First-principles data

chalcopyrite MgSiP₂ (I4̄2d); GGA-PBE; computed direct band gap 1.372 eV [measured: band gap 2.34 eV (chalcopyrite, UV-vis-NIR transmittance)]
TiSiO₄ (I4̄), +1% biaxial strain parallel to (110); HSE; computed direct band gap 5.884 eV
ordered Ga₀.₇₅Al₀.₂₅P (Pmm2), ε_[001] = -2%, uniaxial; HSE06@PBE; computed direct band gap 2.134 eV
ordered In₀.₅Ga₀.₅AlO₃ (Cm), ε_[100] = -2%, uniaxial; HSE06@PBE; computed direct band gap 3.889 eV
GeC₃ (P4̄m2); GW (G0W0@PBE); computed direct band gap 2.328 eV
Ga2Al3P2As3 (Imm2), -3% biaxial strain in the (100) plane, other dimensions held; revPBE; computed direct band gap 1.333 eV
Ca₂TiSnO₆ (P4/mmm); HSEsol; computed direct band gap 3.983 eV
ZrSiC2 (Pm); GGA-PBE; computed direct band gap 0.579 eV
GeBi₂S₂Te₂, two-dimensional structure; HSE06@PBE; computed direct band gap 0.788 eV
YScO₃ (P6₃/mmc); PBE0; computed direct band gap 5.688 eV
SrLaGaO₄ (I4mm), +1.5% biaxial strain parallel to (110); GW (G0W0@PBE); computed direct band gap 5.347 eV
Zn₂HfSiO₆ (R3); PBE0@PBE; computed direct band gap 5.908 eV
ordered Sr₀.₅Ca₁.₅ZnN₂ (Amm2), +0.75% biaxial strain parallel to (001); DFT-LDA; computed direct band gap 0.804 eV
ordered In₀.₅Al₀.₅N (P3m1), with the lattice vectors of ScAlN₂; r²SCAN; computed direct band gap 1.176 eV [measured: In0.5Al0.5N (alloy, wurtzite, P63mc): optical gap 2.56 eV (film, sputtered on sapphire, degenerate n-type 10^20-10^21 cm-3, Burstein-Moss shifted)]
InGa₂P₃ (P3m1), ε_[0001] = -2%, uniaxial; GW (G0W0@PBE); computed direct band gap 1.784 eV
InAl₂As₃ (P3m1); HSE; computed direct band gap 1.349 eV
ordered Al₀.₇₅Ga₀.₂₅As (P4̄3m), +1.5% biaxial strain parallel to (111); GGA-PBE; computed direct band gap 0.921 eV [measured: unstrained Al0.75Ga0.25As (alloy, F-43m): smallest direct gap 2.42 eV (300 K, Schottky barrier photoresponse)]
ScInGa2Al2N6 (Cm), -0.5% biaxial strain in the (100) plane; DFT-LDA; computed direct band gap 2.149 eV
ordered GaSb₀.₇₅As₀.₂₅ (P4̄3m); r²SCAN (remark: doubtful: the gap is so narrow that the bands may be crossed or inverted); computed direct band gap 0.310 eV [measured: GaSb0.75As0.25 (alloy, F-43m): band gap 0.68 eV (polycrystal, 300 K, optical)]
NaSi₂N₃ (Cmc2₁), sheared by +2.25% between the [100] and [001] axes; DFT-LDA; computed direct band gap 4.598 eV
spinel CdAl₂O₄; SCAN; computed direct band gap 3.168 eV
Zr₃N₂O₃ (Cmcm), +2.4% biaxial strain parallel to (001); PBE0@PBE; computed direct band gap 5.169 eV
Pd₃Nb₂Se₈ (Pbam), +2% (001) biaxial strain, out-of-plane dimension fixed; GGA-PBEsol; computed direct band gap 0.539 eV
LaGe2TaO8 (I-4m2), on the lattice of LaSi2TaO8; B3LYP; computed direct band gap 5.535 eV